Computed values

cesium cadmium bromide (P6₃/mmc), uniaxial strain ε = -1% along [11-20] by r²SCAN+D3(BJ) => theoretical smallest direct gap 3.490 eV [experimental value: unstrained CsCdBr3 (P63/mmc): optical gap = 4.1 eV (experimental value quoted from earlier work)]
LiBaP (P-6m2), in the LiBaAs lattice by MS2 => theoretical smallest direct gap 0.985 eV
cesium fluoride (Fm-3m), in the TlF lattice by r²SCAN => theoretical smallest direct gap 5.617 eV
MoSSe (P-6m2) by HSE06@PBE => theoretical smallest direct gap 1.483 eV
ordered AlSe₀.₅S₀.₅ (P-6m2), under biaxial strain of +0.75% in the (0001) plane by HSE06@PBE => theoretical smallest direct gap 3.105 eV
LuScO3 (P3m1) by GW (G0W0 from PBE) (remark: doubtful) => theoretical smallest direct gap 4.516 eV
wurtzite gallium nitride (P6₃mc), under biaxial strain of +3% in the (11-20) plane by HSE06@PBE => theoretical smallest direct gap 2.599 eV [experimental value: unstrained GaN (wurtzite, P63mc): band gap = 3.45 eV (298 K)]
SnFCl (P4/nmm), in the PbFCl lattice by rev-vdW-DF2 => theoretical smallest direct gap 2.771 eV